DFT results

Task: estimate the LDA result for NiMnSeTe (space group P3m1) (on the lattice of MnZnSeTe) (remark: doubtful).
Answer: calculated VBM–CBM gap 0.00 eV

Q: What does r2SCAN+rVV10 give for hexagonal BN (at 3 GPa)?
A: The V/N is 8.3 A^3/atom.
Experimentally, BN (P63/mmc) at ambient pressure has a volume of 9.04 Å³/atom (diffraction).

Q: What does PBE give for alpha-quartz GeO₂ (at 5 GPa)?
A: The calculated lowest direct bandgap is 3.258 eV.
Experimentally, GeO2 (hexagonal, quartz type, P3121) at ambient pressure has a band gap of 6.6 eV.

Q: What does r2SCAN give for TaWCN (space group Pm) (+4.5% biaxial strain in the (001) plane, other dimensions held)?
A: The average nearest-neighbor distance is 2.237 Å, the smallest first-neighbour distance of tungsten is 2.189 Å and the distance from W to its farthest first-shell neighbor is 2.340 Å.

Task: estimate the PBE result for ordered PbHf₀.₅Ti₀.₅O₃ (space group P4/mmm) (remark: doubtful: it includes the strain energy of another functional's geometry).
Answer: enthalpy of formation -2.41 eV/atom

Q: What does PBEsol give for ordered Sn₀.₅Si₀.₅O₂ (space group F4̄3m)?
A: The εs is 4.4.

Q: What does PBEsol give for NbHfS₄ (space group P4̄m2)?
A: The calculated VBM–CBM gap is 0.00 eV.

Task: estimate the r2SCAN result for Hg3P2 (space group Pn-3m).
Answer: calculated VBM–CBM gap 0.00 eV